## ZrCo4Pd (space group F-43m, no. 216), platinum incorporated on the cobalt sublattice, 1 in 16
PBEsol+DMFT results
maximum dynamically screened moment of a d shell in the paramagnetic state: 0.754 Bohr magnetons
maximum short-time (τ = 0) d-shell moment: 1.587 Bohr magnetons

## LiH3NI (space group P21, no. 4), neutral vacancy on the hydrogen sublattice (site 3 of 3), 24-atom cell
DFT-LDA results
total magnetic moment per cell: 1 Bohr magnetons

## LaCoAl (space group Pbcm), (100) surface, 5.6 Å film
HSE06 hybrid DFT results
density of states N(E) averaged over approximately E_F ± 0.2 eV: 0.601 states/eV per atom

## karrooite (magnesium dititanate) (space group Cmcm, no. 63), calcium incorporated on the titanium sublattice, 1 in 12
GGA-PBEsol results
total magnetic moment per cell: 0.010 Bohr magnetons
largest local spin magnetic moment μ_spin: 0.376 Bohr magnetons

## ZrSeTe (space group P63mc, no. 186), two-dimensional structure, 1 layer
rVV10 results
work function Φ: 4.98 eV

## tellurium tetrabromide (TeBr4) (space group P-1, no. 2), neutral tellurium interstitial, 30-atom cell, Br-rich
DFT-LDA results
remark: doubtful: it includes the strain energy of another functional's geometry
energy of formation: 4.21 eV

## delafossite copper gallium oxide, rhodium incorporated on the copper sublattice, 25% Rh
ωB97X results
remark: doubtful
calculated maximum gap around the Fermi energy: 5.591 eV
calculated energy separation between the highest filled and lowest empty states: 5.591 eV
lab value: undoped CuGaO2 (R-3m): band gap 2.55 eV (powder, optical absorption)

## MgHfBi, (100) slab, about 11 Å thick ({110} on the underlying tetragonal axes), with Cd for the outermost Mg
HISS results
work function Φ: 4.17 eV

## Zn4HfSn3O12 (space group P-1, no. 2)
r2SCAN meta-GGA results
mean atomic volume: 11.1 Å³/atom

## LuH2O2Cl (space group Pnma, no. 62), bromine incorporated on the chlorine sublattice, 1 in 8
HSE06 hybrid DFT results
a-axis lattice constant: 12.91 Å
lattice parameter b: 3.523 Å
unit-cell parameter c: 6.250 Å
doped-site bond distance d_avg, averaged over the 3 nearest neighbours: 2.552 Å
atomic volume change ΔΩ/Ω_0: 1.281 %

## GaAl3B2P6 (space group C2, no. 5)
DD-RSH-CAM results
calculated maximum gap around the Fermi energy: 1.655 eV
calculated energy separation between the highest filled and lowest empty states: 1.655 eV

## NbIrNiZn (space group I-4m2, no. 119), copper incorporated on the nickel sublattice, 1 in 8
GGA-PBEsol results
substitution energy E_sub: 0.72 eV

## LiPb2Cl5 (space group P1)
GGA-PBEsol results
electron band mass: 0.67 mₑ

## Mg3RhPt2 (space group P-3m1, no. 164), neutral platinum-on-magnesium antisite (next to 7 Pt and 1 Rh), 48-atom cell
r2SCAN meta-GGA results
density of states N(E) averaged over approximately E_F ± 0.4 eV: 0.280 states/eV per atom

## In3N2As (space group P3m1, no. 156), carbon incorporated on the nitrogen sublattice (site 1 of 2), 1 in 8
r²SCAN+D3(BJ)-ATM results
density of states N(E) averaged over approximately E_F ± 0.4 eV: 0.108 states/eV per atom

## Y2BiSbO8 (space group Cmmm, no. 65), neutral bismuth-on-yttrium antisite, 24-atom cell
HSE06 hybrid DFT results
calculated maximum gap around the Fermi energy: 1.607 eV
calculated energy separation between the highest filled and lowest empty states: 0.788 eV

## CaCo2B2N (space group I4/mmm, no. 139), selenium incorporated on the nitrogen sublattice, 1 in 5
HSE06 hybrid DFT results
density of states N(E) averaged over approximately E_F ± 0.4 eV: 0.187 states/eV per atom
spin polarization ratio near the Fermi energy: -0.01 %
total magnetic moment per cell: 4.809 Bohr magnetons
largest local spin magnetic moment μ_spin: 1.422 Bohr magnetons

## TlCdCrCl6 (space group P312, no. 149), neutral vacancy on the chlorine sublattice, 27-atom cell
HSE06 hybrid DFT results
remark: doubtful
calculated maximum gap around the Fermi energy: 2.373 eV

## 16H polytype of cadmium iodide (space group P63mc, no. 186), two-dimensional structure, 1 layer
r²SCAN+D3(BJ) results
calculated minimum direct band gap: 3.139 eV
lab value: CdI2 (4-layer polytype, P-3m1): smallest direct gap 3.6 eV (film, 150 nm, 295 K, optical absorption)

## ScZr2P (space group Cmcm, no. 63)
r2SCAN meta-GGA results
density of states N(E) averaged over approximately E_F ± 0.4 eV: 0.832 states/eV per atom

## MgPd2Cu (space group I4/mmm, no. 139), platinum incorporated on the palladium sublattice (site 1 of 2), 1 in 16
BEEF-vdW results
remark: doubtful: it includes the strain energy of another functional's geometry
substitution energy E_sub: -0.12 eV

## CaMgCu (space group P21/c, no. 14), tin incorporated on the magnesium sublattice, 1 in 8
HSE06 hybrid DFT results
substitution energy E_sub: -1.07 eV

## D019 MoCo3, tungsten incorporated on the molybdenum sublattice, 1 in 6
optB86b-vdW results
remark: doubtful: it includes the strain energy of another functional's geometry
substitution energy E_sub: -0.11 eV

## In2Ga2PSb3 (space group P3m1, no. 156), (11-20) slab, 4.3 Å film
r²SCAN+D3(BJ)-ATM results
ionization potential (IP): 5.42 eV

## ScZnCrO4 (space group Imma), neutral Zn-on-Sc antisite, 28-atom cell
SOGGA results
remark: doubtful
total magnetic moment per cell: 0.009 Bohr magnetons
largest local spin magnetic moment μ_spin: 2.497 Bohr magnetons

## Fe2Al, (0001) slab, about 10 Å thick ({111} on the underlying cubic axes)
WC results
calculated band gap: 0.00 eV

## Ca2MgNi2 (space group P4/mbm, no. 127), neutral vacancy on the nickel sublattice, 30-atom cell
GGA-PBEsol results
density of states N(E) averaged over approximately E_F ± 0.4 eV: 0.639 states/eV per atom

## WRuNi2 (space group I-4m2, no. 119), (100) slab, 3.7 Å film
r2SCAN meta-GGA results
work function Φ: 4.85 eV

## NbSi7N8O4 (space group P1, no. 1), middle pair
MACE-MPA-0 (machine-learned potential) results
E(pair) − E(isolated defects): -0.272 eV

## SnGe2C (space group P-6m2, no. 187), neutral carbon interstitial, 32-atom cell, from the pure elements
GGA-PBEsol results
energy of formation: 3.38 eV

## IrCu (space group P4/nmm, no. 129), (100) slab, 10.8 Å film
GGA-PBEsol results
surface energy: 2.72 J/m2

## CoWP2 (space group P63/mmc, no. 194), (11-20) slab, 8.2 Å film
HSEsol results
work function Φ: 5.08 eV